{"compound": "GaCoLa2O6", "space_group": "R-3, rhombohedral", "method": "hybrid DFT (HSE06)", "calculated E_gap [eV]": 3.71}
{"compound": "YSiH", "space_group": "Cmcm", "method": "hybrid DFT (HSE06)", "calculated E_gap [eV]": 0.00}
{"compound": "chalcopyrite AgInSe2", "space_group": "I-42d", "expt.": "band gap = 1.24 eV (chalcopyrite, 300 K)", "method": "QSGW", "calculated E_gap [eV]": 1.38}
{"compound": "ZrCu2Cs2S4", "space_group": "C222, orthorhombic", "method": "r2SCAN+rVV10", "calculated E_gap [eV]": 2.17}
{"compound": "Mo3W2Nb4", "space_group": "P-3m1, trigonal", "method": "DFT (r2SCAN)", "calculated E_gap [eV]": 0.00}
{"compound": "YSc2Rh", "space_group": "Pnma", "method": "DFT (PBEsol)", "calculated E_gap [eV]": 0.00}
{"compound": "MgCdO2", "space_group": "Pmc21", "method": "hybrid DFT (HSE06)", "calculated E_gap [eV]": 2.67}
{"compound": "AgCd2AlS4", "space_group": "Pmn21", "method": "hybrid DFT (HSE06)", "calculated E_gap [eV]": 2.65}
{"compound": "ScTe4", "space_group": "P4/mcc", "method": "hybrid DFT (HSE06)", "calculated E_gap [eV]": 0.00}
{"compound": "sodium dititanate (Na2Ti2O5)", "space_group": "C2/m, monoclinic", "method": "hybrid DFT (HSE06)", "calculated E_gap [eV]": 5.09}
{"compound": "Tl5Pd2Na5", "space_group": "R-3m, rhombohedral", "method": "DFT (r2SCAN)", "calculated E_gap [eV]": 0.00}
{"compound": "Li2Ba6Ti16O39", "space_group": "C2/m", "method": "r2SCANh", "calculated E_gap [eV]": 3.78}
{"compound": "Ruddlesden-Popper Sr2TiO4", "space_group": "I4/mmm", "expt.": "band gap = 3.52 eV (powder, 295 K, diffuse reflectance)", "method": "hybrid DFT (HSE06)", "calculated E_gap [eV]": 3.52}
{"compound": "C15 Laves phase Rh2Ba", "expt.": "band gap = 0 eV (C15, a metal, no gap)", "method": "DFT (r2SCAN)", "calculated E_gap [eV]": 0.00}
{"compound": "SnTi3Ca4Si4O20", "space_group": "P-1, triclinic", "method": "DFT (r2SCAN)", "calculated E_gap [eV]": 3.64}
{"compound": "hexagonal potassium hexafluorogermanate", "space_group": "P63mc, hexagonal", "method": "r2SCAN+rVV10", "calculated E_gap [eV]": 7.35}
{"compound": "Al4Fe2O9", "space_group": "P-3c1, trigonal", "method": "hybrid DFT (HSE06)", "calculated E_gap [eV]": 3.87}
{"compound": "Cu2InAlSe3S", "space_group": "P1", "method": "hybrid DFT (HSE06)", "calculated E_gap [eV]": 1.59}
{"compound": "Ga2MgSiAs4", "space_group": "I-42m, tetragonal", "method": "hybrid DFT (HSE06)", "calculated E_gap [eV]": 1.53}
{"compound": "BaSiO3", "space_group": "P21/c", "method": "hybrid DFT (HSE06)", "calculated E_gap [eV]": 6.49}
{"compound": "ScGaB2O6", "space_group": "R-3, rhombohedral", "method": "DFT (r2SCAN)", "calculated E_gap [eV]": 5.03}
{"compound": "WDySrNaO6", "space_group": "F-43m, cubic", "method": "hybrid DFT (HSE06)", "remark": "4f levels left out", "calculated E_gap [eV]": 3.96}
{"compound": "TmAgW2O8", "space_group": "C2/m", "method": "hybrid DFT (HSE06)", "remark": "4f levels left out", "calculated E_gap [eV]": 4.49}
{"compound": "alpha-lithium aluminium hydride", "method": "hybrid DFT (HSE06)", "calculated E_gap [eV]": 5.73}